First-principles data

vdW-DF3-opt2 run on ordered NbMo0.5W0.5 (Imm2) finished: electronic DOS in a window of about ±0.4 eV centered on the Fermi energy = 0.705 states/eV per atom
PBEsol run on AlZr2Sn (I4/mmm) finished: compression modulus = 110 GPa
r²SCAN run on intermetallic SrPdAg4 (P-6m2) (remark: without LO-TO splitting) finished: highest optical phonon frequency at Γ = 204 cm⁻¹
HSE06 run on MoCu6Zn (P4/mmm) finished: min. optical phonon freq. at Γ (imag. as negative) = 116.7 cm⁻¹
SevenNet-l3i5 (machine-learned potential) run on TaNbGe (Fmmm) finished: average volume per atom = 17.3 A^3/atom
OFR2 run on RbMoTeO6 (P312), +0.5% uniaxial strain along [0001] finished: average volume per atom = 16.7 A^3/atom
LDA run on PbGeP2 (I-42d) finished: calculated Eg = 0.00 eV
BEEF-vdW run on SrLaPt2Zn2 (P-3m1) finished: average volume per atom = 24.0 A^3/atom
r2SCAN+D3(BJ) run on Ca2TaNbO7 (Cm) finished: CBM effective mass = 3.02 m₀
PBEsol run on sodium copper silver chloride (Na2CuAg3Cl6) (C2) finished: Debye temperature from elastic constants = 106.4 K
optB88-vdW run on titanium nickel silicide (TiNi2Si) (Fm-3m) (remark: without LO-TO splitting) finished: highest optical phonon frequency at Γ = 288 cm⁻¹
SevenNet-0 (machine-learned potential) run on lanthanum iron germanide (LaFeGe3) (I4mm), -0.75% biaxial strain in the (001) plane finished: min. optical phonon freq. at Γ (imag. as negative) = 80.74 cm⁻¹
PBEsol run on GaAlB2N4 (R3m) (remark: without LO-TO splitting) finished: highest optical phonon frequency at Γ = 1150 cm⁻¹
r²SCAN run on Sn7Se2Te5 (C2/m), +4.5% shear strain between [100] and [010] finished: E(ε) − E(0) = 10.01 meV per atom, shear stress τ = 2.304 GPa
r²SCAN run on manganese diboride (P63/mmc) finished: electronic DOS in a window of about ±0.4 eV centered on the Fermi energy = 0.394 states/eV per atom, DOS spin polarization near EF = 26.31 %, maximum local spin moment = 1.999 μB [measured: MnB2 (P6/mmm): ordered moment 2.6 μB (powder, for Mn, neutron diffraction)]
GW (G0W0 from HSE06) run on chalcopyrite silver aluminium diselenide finished: calculated Eg = 2.76 eV [measured: band gap 2.55 eV (chalcopyrite)]